Calculated properties

InI, sheet by DFT (PBE) => conduction band minimum below the vacuum level 2.65 eV
ordered BiSbSe0.5Te2.5, free-standing 2D crystal by DFT (PBE) (remark: doubtful) => conduction band minimum below the vacuum level 4.45 eV
ordered Na0.25Li0.75H [Pmmm] by PET-OMat-S (machine-learned potential) => formation energy -0.34 eV atom⁻¹
silver(I) tellurite [C2/m] by DFT (PBEsol) => cell volume per atom 18.3 Å3/atom [expt.: Ag2TeO3 (P21/c): volume 15.13 Å³/atom (diffraction)]
GeSi2N4 [Pm], at 4.5 GPa by DFT (PBE) => theoretical band gap Eg 3.95 eV
manganite (HMnO2), at 8 GPa by MS2 => largest on-site spin moment 3.507 μ_B
SnSi3 [P-4m2] by SCAN => cell volume per atom 23.2 Å3/atom
In2Ga3Al3N8 [Pm], Pm order with 67% unlike pairs by r2SCAN meta-GGA => theoretical Eg^dir 1.486 eV
SbTaCl8 [P2] by r2SCAN+rVV10 (remark: doubtful) => me* 2.31 m_0
Hg2Nb2O7 pyrochlore by DFT (PBE) => theoretical band gap Eg 0.64 eV [expt.: band gap 1.8 eV]
B2 MnZn, +0.8% biaxial strain in the (001) plane by r2SCAN meta-GGA => cell volume per atom 14.1 Å3/atom [expt.: unstrained MnZn (Pm-3m): volume 14.47 Å³/atom (diffraction)]
Cd2Sn2S3Se [Cm] by DFT-LDA => cell volume per atom 22.2 Å3/atom